Computed values

4H-SiC, ε_biax = +2.4% in the (0001) plane
functional: GFN1-xTB (tight binding)
calculated band gap: 2.41 eV
measured: unstrained SiC (4H polytype, P63mc): band gap = 3.26 eV

Cd2YNbO6 (Cc, monoclinic)
functional: MACE-MPA-0 (machine-learned potential)
volume: 15.4 Å³ per atom

marcasite-type FeSe2 (Pnnm, orthorhombic)
functional: r2SCAN meta-GGA
volume: 16.4 Å³ per atom
measured: volume = 16.58 Å³/atom (diffraction)

hexagonal InGaO3 (P63/mmc), +1.5% uniaxial strain along [0001]
functional: HSE06@PBE
calculated band gap: 3.09 eV
measured: unstrained InGaO3 (β-Ga2O3 type, C2/m): band gap = 3.3 eV (approximate)

GeC (P63mc, hexagonal), fixed SiC cell
functional: GW (G0W0@PBEsol)
calculated band gap: 3.13 eV

Ti3MoAl8 (Imm2, orthorhombic)
functional: r2SCAN meta-GGA
density of states within about 0.4 eV of the Fermi level: 0.515 states/eV per atom

Ta (Im-3m, cubic), P = 3 GPa
functional: SCAN
density of states within about 0.2 eV of the Fermi level: 1.271 states/eV per atom
mean Fermi velocity: 6.376 10⁵ m/s

FeAl (Pm-3m)
functional: r2SCAN meta-GGA
net magnetic moment: 0.39 μB per atom

Al3P2As (P3m1)
functional: GGA-PBEsol
lowest optical phonon at the zone centre (negative if imaginary): 74.32 cm⁻¹
mean electronic relative permittivity: 8.702

RbF (Pm-3m, cubic)
functional: SCAN
volume: 19.0 Å³ per atom
measured: RbF (Fm-3m): volume = 22.43 Å³/atom (diffraction)

SiGe3 (P3m1, trigonal)
functional: HSE06 hybrid DFT
calculated band gap: 0.78 eV

ZrSi3O8 (R3m, rhombohedral), P = 2 GPa
functional: GGA-PBE
change in volume: -1.675 %

TaNb3N4 (R-3m, rhombohedral), P = 3 GPa
functional: r2SCAN meta-GGA
volume: 10.6 Å³ per atom

TaVS5 (Pm)
functional: DFT-LDA
volume: 19.4 Å³ per atom

Sn2LaTaO6 (Pmm2, orthorhombic)
functional: GGA-PBEsol
remark: without LO-TO splitting
highest zone-center phonon frequency: 859 cm⁻¹

Ta3NbS8, sheet, +2% biaxial strain in its plane
functional: GGA-PBEsol
density of states within about 0.2 eV of the Fermi level: 0.716 states/eV per atom
energy relative to the unstrained cell: 11.46 meV/atom
mean in-plane stress, positive in tension: 2.945 N/m